We ran r2SCAN on a strontium dopant on a calcium site (next to 4 Ca and 12 Pt) in Ca3LaPt8 (Cm, #8) (1-in-9 replacement) and found that its a is 9.441 Å, its length of lattice vector b is 5.452 Å, its cell length c is 9.448 Å, its mean distance between the dopant and its 16 nearest neighbours is 3.246 Å and its relative change in volume per atom is 0.555 %.
We ran HSE06 on kesterite-type copper zinc tin sulfide and found that its a is 5.454 Å and its cell length c is 10.88 Å. As measured, it has a = 5.434, c = 10.856 Å (single crystal, stoichiometric).
When Ni5Si (C2/m, #12) is calculated with PBEsol, the a is 7.647 Å, the length of lattice vector b is 3.495 Å, the cell length c is 4.880 Å, the ρ_calc is 8.591 g/cm3, the average nearest-neighbour interatomic distance is 2.420 Å and the mean interatomic distance between silicon and its 12 nearest neighbouring atoms is 2.443 Å.
When AgAuAl2STe3 (P1, #1) is calculated with PBEsol, the a is 6.058 Å, the length of lattice vector b is 6.101 Å, the cell length c is 7.209 Å, the ρ_calc is 5.929 g/cm3, the average nearest-neighbour interatomic distance is 2.469 Å and the mean interatomic distance between silver and its 4 nearest neighbouring atoms is 2.685 Å.
We ran PBEsol on CdIn4Sb4Se (Cm, #8) and found that its a is 7.917 Å, its length of lattice vector b is 4.571 Å and its cell length c is 18.69 Å.
When Se substituting for I (site 2 of 2) in Cs4AgI3 (Cmmm) (1 in 12) is calculated with r2SCAN, the a is 11.03 Å, the length of lattice vector b is 15.45 Å, the cell length c is 5.409 Å, the mean distance between the dopant and its 6 nearest neighbours is 3.644 Å and the relative change in volume per atom is -1.253 %.
We ran r2SCAN on nickel disilicide (Fm-3m, #225) and found that its a is 5.384 Å, its ρ_calc is 4.889 g/cm3, its average nearest-neighbour interatomic distance is 2.331 Å and its minimum distance between any two atoms is 2.331 Å. As measured, it has a = 5.406 Å (cubic Fm-3m, diffraction) and a density of 4.83 g/cm³ (cubic, 298 K).
When tetragonal platinum monosulfide is calculated with HSE06, the a is 3.506 Å and the cell length c is 6.054 Å. Experimentally, it has a = 3.469, c = 6.109 Å (tetragonal, B17).
We ran r2SCAN on a cadmium dopant on an indium site (site 2 of 2) in ordered In0.5Ga0.5Sb (R3m, #160) (1-in-8 replacement) and found that its a is 4.470 Å, its cell length c is 44.23 Å, its mean distance between the dopant and its 4 nearest neighbours is 2.764 Å and its relative change in volume per atom is -0.442 %.
We ran r2SCAN on a germanium dopant on an aluminum site in AgZn2AlO4 (I-42m, #121) (1-in-4 replacement) and found that its a is 4.855 Å, its cell length c is 8.353 Å, its mean distance between the dopant and its 4 nearest neighbours is 1.775 Å and its relative change in volume per atom is 1.591 %.
When a zirconium dopant on a platinum site in A15 Nb3Pt (Pm-3n, #223) (1-in-8 replacement) is calculated with r2SCAN, the a is 5.193 Å, the mean distance between the dopant and its 12 nearest neighbours is 2.943 Å and the relative change in volume per atom is 1.455 %.
When a vanadium dopant on a cobalt site (6-fold site) in Hf4Co7Ge6 (Im-3m, #229) (doped with 7.14% vanadium) is calculated with r2SCAN, the a is 7.804 Å, the mean distance between the dopant and its 6 nearest neighbours is 2.521 Å and the relative change in volume per atom is 0.946 %.
We ran r2SCAN on WTi2SiC4 (Pm) and found that its a is 5.763 Å, its length of lattice vector b is 3.224 Å and its cell length c is 10.63 Å.
We ran r2SCAN on a selenium dopant on an oxygen site in rutile vanadium dioxide (P42/mnm, #136) (doped with 12.5% selenium) and found that its a is 4.991 Å, its cell length c is 2.902 Å, its mean distance between the dopant and its 3 nearest neighbours is 2.429 Å and its relative change in volume per atom is 21.54 %.
When Sc12TiIn3 (P4/mmm, #123) is calculated with r2SCAN, the a is 4.495 Å and the cell length c is 18.25 Å.
We ran r2SCAN on cadmium telluride (Pmmn, #59) and found that its a is 4.627 Å, its length of lattice vector b is 14.34 Å and its cell length c is 6.915 Å.
When W substituting for Zr in ZrTiPd (P4/nmm) (1 in 8) is calculated with r2SCAN, the a is 3.080 Å, the cell length c is 11.18 Å, the mean distance between the dopant and its 13 nearest neighbours is 3.085 Å and the relative change in volume per atom is -1.855 %.
When a beryllium dopant on an aluminum site in Ga3AlBAs5 (Imm2, #44) (1-in-5 replacement) is calculated with r2SCAN, the a is 3.848 Å, the length of lattice vector b is 3.849 Å, the cell length c is 27.82 Å, the mean distance between the dopant and its 4 nearest neighbours is 2.260 Å and the relative change in volume per atom is -1.267 %.
We ran r2SCAN on LaYCu2 (Fm-3m, #225) and found that its a is 7.122 Å.
When scheelite-type zirconium orthosilicate is calculated with r2SCAN, the a is 4.742 Å and the cell length c is 10.53 Å. When it is measured, a = 4.712 Å (scheelite).
We ran r2SCAN on HfNi4Al3 (R-3m, #166) and found that its a is 4.153 Å and its cell length c is 20.62 Å.
When a tin dopant on an indium site in Ca2Zn2In (P4/mbm, #127) (1-in-6 replacement) is calculated with r2SCAN, the a is 7.592 Å, the cell length c is 4.214 Å, the mean distance between the dopant and its 4 nearest neighbours is 3.088 Å and the relative change in volume per atom is -0.059 %.
We ran r2SCAN on Sc3Rh4Ga (R-3m, #166) and found that its a is 4.457 Å and its cell length c is 21.84 Å.
When a rhodium dopant on a copper site (site 1 of 2) in enargite-type copper selenophosphate (1-in-12 replacement) is calculated with r2SCAN, the a is 7.784 Å, the length of lattice vector b is 6.567 Å, the cell length c is 6.425 Å, the mean distance between the dopant and its 4 nearest neighbours is 2.402 Å and the relative change in volume per atom is 0.636 %.
We ran r²SCAN+D3(BJ) on an indium dopant on a titanium site in Ti2SnS6 (P-31m, #162) (1-in-6 replacement) and found that its a is 6.169 Å, its cell length c is 5.664 Å, its mean distance between the dopant and its 6 nearest neighbours is 2.590 Å and its relative change in volume per atom is 0.936 %.
We ran PBEsol on SmPt2Ge2 (P4/nmm, #129) and found that its a is 4.319 Å, its cell length c is 10.01 Å, its ρ_calc is 12.20 g/cm3, its average nearest-neighbour interatomic distance is 2.636 Å and its minimum distance between any two atoms is 2.443 Å.
We ran r2SCAN on PbClBr (Pnma, #62) and found that its a is 7.836 Å, its length of lattice vector b is 4.617 Å, its cell length c is 9.310 Å, its ρ_calc is 6.361 g/cm3, its average nearest-neighbour interatomic distance is 2.939 Å and its minimum distance between any two atoms is 2.904 Å.
We ran r2SCAN on ordered In0.375Ga0.625As (Pm, #6) and found that its a is 7.157 Å, its length of lattice vector b is 4.120 Å and its cell length c is 13.67 Å.
We ran r2SCAN on Cd5SSe2Te2 (Cm) and found that its a is 14.65 Å, its length of lattice vector b is 4.430 Å and its cell length c is 10.83 Å.
We ran r2SCAN on a gallium dopant on a silicon site in BaZnSi (P63/mmc, #194) (doped with 12.5% gallium) and found that its a is 4.356 Å, its cell length c is 9.906 Å, its mean distance between the dopant and its 3 nearest neighbours is 2.554 Å and its relative change in volume per atom is 0.861 %.
When a chlorine dopant on an oxygen site (4-fold site) in La2Ni2O5 (C2/c, #15) (1-in-20 replacement) is calculated with r2SCAN, the a is 7.909 Å, the length of lattice vector b is 7.824 Å, the cell length c is 7.677 Å, the mean distance between the dopant and its 2 nearest neighbours is 2.182 Å and the relative change in volume per atom is 4.286 %.
When a bromine dopant on a tellurium site in La3Te4 (I-43d, #220) (1-in-16 replacement) is calculated with r2SCAN, the a is 9.728 Å, the mean distance between the dopant and its 9 nearest neighbours is 3.605 Å and the relative change in volume per atom is 0.318 %.